At the r²SCAN level, a (0001) slab of Sc4Ir2Rh [R-3m] (21.9 Å film) shows a mean nearest-neighbor separation of 2.728 Å, a slab thickness d between the centres of the outermost atoms of 20.14 Å and a separation of the closest pair of atoms of 2.684 Å. According to HSE, Ta3WCu4Al4 [Cm] has a DOS within ~0.4 eV of EF of 0.278 states/eV per atom. According to MS1, the (11-20) surface of AuCu [R-3m] (12.7 Å film) (remark: doubtful: it includes the strain energy of another functional's geometry) has a γ_surf of 1.25 J/m². At the PBEsol+D3 level, a (11-20) slab of CdAlAsSe [R3m] (8.2 Å film) shows a CBM depth below vacuum of 3.77 eV. According to r²SCAN, HfSb2 [Pnnm] has a lattice parameter a of 9.939 Å, a unit-cell edge length b of 15.04 Å, a lattice parameter c of 3.901 Å, a mass per unit volume of 9.614 g/cm^3, a mean nearest-neighbor separation of 2.960 Å and a separation of the closest pair of atoms of 2.920 Å. In the lab, it shows a = 9.978, b = 14.989, c = 3.851 Å (diffraction, on the paper's own axes). At the r²SCAN level, Nb2Au [Fmmm] shows a θD from elastic constants of 265.8 K. At the HSE level, a Cl-on-Te substitution (ClTe) (site 2 of 2) in Y6As2PTe3 [P-1] (1 in 9) shows a ΔE_sub of 0.32 eV. According to r²SCAN+D3(BJ), a Se-on-S substitution (SeS) (site 4 of 5) in ZrMo3S5Te3 [P3m1] (1 in 20) has a lattice parameter a of 3.349 Å, a lattice parameter c of 26.26 Å, an average bond length at the dopant site (3 nearest neighbors) of 2.608 Å and a volume change per atom of 0.381 %. At the TM level, Hf substituting for Sc (next to 12 Al, 3 La and 1 Sc) in LaSc3Al8 [Cm] (1 in 9) shows a DOS within ~0.4 eV of EF of 0.554 states/eV per atom. According to HSE, a (110) slab of Mg4RhNi [P4/mmm] (11.0 Å film) has a work function of 3.96 eV. At the SevenNet-l3i5 (machine-learned potential) level, a (10-10) slab of Sc3RhAl3Si2 [P-62m] (11.4 Å film) shows a γ_surf of 1.43 J/m². According to DFT-LDA, SrAg2TeS [Cmcm] (remark: doubtful: it includes the strain energy of another functional's geometry) has a ΔEf of -0.79 eV per atom. According to r²SCAN, a (100) slab of NaMg2InSe4 [I-42m] (6.2 Å film) has a γ_surf of 0.61 J/m². According to HSEsol, a (001) slab of Pd3AsSe [C2/m] (12.8 Å film) has a DOS within ~0.2 eV of EF of 0.399 states/eV per atom. At the HSE level, a (10-10) slab of Pd5Zn [P-62m] (16.3 Å film) shows a calculated electronic band gap of 0.00 eV. According to BEEF-vdW, Ta4V4GaGe3 [P2/m] (remark: doubtful: it includes the strain energy of another functional's geometry) has an alloy formation enthalpy from the Imma parent compounds TaVGa and TaVGe of -9.314 meV/atom. According to DFT-LDA, a (100) slab of VOF [Pnma] (10.5 Å film) has a calculated electronic band gap of 0.00 eV. At the WC level, Hf5Ti3Ru2 [P1] shows a DOS within ~0.4 eV of EF of 1.121 states/eV per atom. According to PBEsol+DMFT, NbS2H [R3m] has a largest long-lived d-shell local moment in the paramagnetic state of 0.000 Bohr magnetons and a maximum short-time (τ = 0) d-shell moment of 1.641 Bohr magnetons. According to MGGAC, a (101) slab of Mn2GeSe4 [I-42m] (10.1 Å film) (remark: not the ground state) has a largest local spin magnetic moment μ_spin of 4.507 Bohr magnetons. According to PET-OMAD-S (machine-learned potential), a (100) slab of MgC2 [P4_2/mnm] (7.8 Å film) has a γ_surf of 1.17 J/m². At the r²SCAN level, a (100) slab of USiSe [I4/mmm] (3.9 Å film) (remark: doubtful: it includes the strain energy of another functional's geometry) shows a γ_surf of 0.85 J/m². According to GGA-PBEsol, TiCoNi4Al4 [Cm] has a ΔEf of -0.63 eV per atom. At the DFT-LDA level, the (110) surface of Zr3In2Al [P4/mmm] (4.4 Å film) (remark: doubtful: it includes the strain energy of another functional's geometry) shows a γ_surf of 1.65 J/m².